{"formula": "AgI6LaNa2", "sg": "P-3m1", "xc": "GGA-PBEsol", "mean atomic volume [Å^3/atom]": 56.8}
{"formula": "Cd5PbS3Te3", "sg": "P1", "xc": "GGA-PBEsol", "mean atomic volume [Å^3/atom]": 30.1}
{"formula": "ZrGa", "sg": "P4/mmm", "experiment": "ZrGa (I41/amd): volume 19.20 Å³/atom (diffraction)", "xc": "BEEF-vdW", "mean atomic volume [Å^3/atom]": 19.0}
{"formula": "ordered Ga0.25Al0.75N", "sg": "P-43m", "case": "(111) biaxial strain, ε = -1.5%", "xc": "GGA-PBEsol", "mean atomic volume [Å^3/atom]": 10.5}
{"formula": "AlCoLiV", "sg": "F-43m", "case": "(001) biaxial strain, ε = +1.2%", "xc": "GGA-PBEsol", "mean atomic volume [Å^3/atom]": 11.8}
{"formula": "ZrGe2 (zirconium digermanide)", "sg": "Fddd", "experiment": "ZrGe2 (Cmcm): volume 17.78 Å³/atom (diffraction)", "xc": "r²SCAN", "mean atomic volume [Å^3/atom]": 18.1}
{"formula": "K2Mg2AsSb", "sg": "P4mm", "xc": "r²SCAN", "mean atomic volume [Å^3/atom]": 29.3}
{"formula": "Al2TaZn", "sg": "I-4m2", "xc": "r²SCAN", "mean atomic volume [Å^3/atom]": 15.5}